Simulation summary

## InBiO<sub>4</sub> (space group Cmmm, no. 65)
SevenNet-l3i5 (machine-learned potential) results
Hill shear modulus: 52.83 GPa
E<sub>Hill</sub>: 138.9 GPa
Poisson's ratio ν<sub>H</sub> in the Hill approximation: 0.315
polycrystalline longitudinal sound velocity: 5.043 km s⁻¹
shear sound speed (polycrystalline): 2.623 km s⁻¹
Θ<sub>D</sub> (elastic): 362.8 K

## Sc4PAsBi2 (space group P2/m), at 0.5 GPa
LDA results
average volume per atom: 21.5 A^3/atom

## SrAl<sub>2</sub>Te<sub>4</sub> (space group I422, no. 97)
r2SCAN+D3(BJ) results
total (electronic + ionic) dielectric constant: 10.9

## MgAs2O6 (space group C2/m)
PBEsol results
total (electronic + ionic) dielectric constant: 19.4

## Hf<sub>4</sub>CN<sub>3</sub> (space group Cmmm, no. 65)
r²SCAN results
bulk modulus B<sub>0</sub>: 280 GPa

## AuCu5In2 (space group I4/mmm)
PBEsol+D3(BJ) results
average volume per atom: 13.8 A^3/atom

## SnCuGe (space group F-43m)
PET-OMAD-S (machine-learned potential) results
remark: without LO-TO splitting
maximum zone-center phonon frequency (no LO-TO splitting): 152 cm-1

## InAl<sub>2</sub>AsP<sub>2</sub> (space group P3m1, no. 156)
r²SCAN results
remark: without LO-TO splitting
maximum zone-center phonon frequency (no LO-TO splitting): 436 cm-1

## CaMgIn (space group I4/mmm, no. 139)
r²SCAN results
unit cell dimension a: 4.533 angstrom
c: 16.42 angstrom
theoretical density: 3.528 g/cm³
mean nearest-neighbour (NN) spacing: 3.120 angstrom

## TiRh2Pd (space group P4/mmm)
WC results
density of states within about 0.2 eV of the Fermi energy: 0.784 states/eV per atom
⟨v<sub>F</sub>⟩: 4.072 10⁵ m/s

## CsNaS (space group R-3m)
SCAN results
remark: doubtful
harmonic mean of the directional hole effective masses: 4.253 m₀

## CuHg<sub>2</sub>GaTe<sub>3</sub>S (space group Cm, no. 8)
PBEsol results
unit cell dimension a: 8.490 angstrom
b-axis lattice constant: 8.569 angstrom
c: 7.447 angstrom
theoretical density: 7.039 g/cm³
mean nearest-neighbour (NN) spacing: 2.471 angstrom
cell angle beta (conventional cell): 124.2 degrees

## CaCd<sub>2</sub>PdPt (space group Cmcm, no. 63)
r2SCAN+rVV10 results
remark: doubtful
density of states within about 0.2 eV of the Fermi energy: 0.315 states/eV per atom

## Ir2Au (space group Fd-3m), on the lattice of Ni2Au
r²SCAN results
theoretical bandgap: 0.00 eV

## CsLiH<sub>4</sub>N<sub>2</sub> (space group Pm, no. 6)
r²SCAN results
theoretical min. direct gap: 2.739 eV

## FeNbF<sub>6</sub> (space group Fm-3m, no. 225), (001) in-plane biaxial strain of +0.5%
r²SCAN results
remark: doubtful: the cells may be in different spin or electronic states, so their differences needn't come from the stated change
density of states within about 0.2 eV of the Fermi energy: 0.592 states/eV per atom
largest on-site spin moment: 3.577 μB
E<sub>strained</sub> − E<sub>unstrained</sub>: -9.212 meV per atom
average in-plane normal stress (+ tensile, − compressive): -0.647 GPa

## AlBNP (space group Pmm2, no. 25), +2.4% [001] uniaxial strain
OFR2 results
average volume per atom: 11.3 A^3/atom

## YNaO<sub>2</sub> (space group C2/m, no. 12)
SCAN+rVV10 results
E<sub>f</sub>: -3.17 eV atom⁻¹

## beta-Co2As2O7 (space group C2/m), at 5 GPa
HSE06 results
average volume per atom: 11.5 A^3/atom
measured: Co2As2O7 (P-1) at ambient pressure: volume = 11.81 Å³/atom (295 K, diffraction)

## In<sub>3</sub>GaP<sub>3</sub>As (space group Cm, no. 8), (001) in-plane biaxial strain of -1.2%
PET-MAD-S 1.6 (machine-learned potential) results
lowest zone-center optical phonon frequency (negative if imaginary): 50.64 cm-1

## InGaAlSb<sub>3</sub> (space group Pmm2, no. 25)
HISS results
theoretical bandgap: 1.19 eV

## Si<sub>3</sub>Ge<sub>2</sub>Sn (space group I-4m2, no. 119), P = 3 GPa
TM results
average volume per atom: 21.8 A^3/atom

## AgPN<sub>2</sub> (space group I-42d, no. 122)
PET-OMat-S (machine-learned potential) results
remark: without LO-TO splitting
maximum zone-center phonon frequency (no LO-TO splitting): 1040 cm-1

## AsGaO2S (space group P4mm)
r²SCAN results
E<sub>f</sub>: -1.05 eV atom⁻¹